First-principles data

compound & space group & case & functional & cell volume per atom [Å³/atom] & measured \\
\hline
LaCN2F & Cmcm & - & SevenNet-0 (machine-learned potential) & 13.5 & - \\
monoclinic CuAsN2 & C2, #5 & - & DFT-PBEsol & 11.5 & - \\
monoclinic Ni2Ag2Cu3Al3 & Cm, #8 & 12 GPa & DFT-PBEsol & 12.7 & - \\
epsilon-Ag3Sn & - & - & optB88-vdW & 19.6 & volume 18.49 Å³/atom (diffraction) \\
orthorhombic Pb2SnS3 & Pmmn, #59 & - & SevenNet-0 (machine-learned potential) & 26.9 & - \\
monoclinic Ti2Nb4Mo8AlAg & C2/m, #12 & -1.6% uniaxial strain parallel to [100] & DFT-r2SCAN & 16.1 & - \\
monoclinic CoNiCu3 & Cm, #8 & - & DFT-PBEsol & 10.9 & - \\
tetragonal BaCaMnCoO5 & I4/mmm, #139 & -1% uniaxial strain parallel to [001] & DFT-r2SCAN & 12.3 & - \\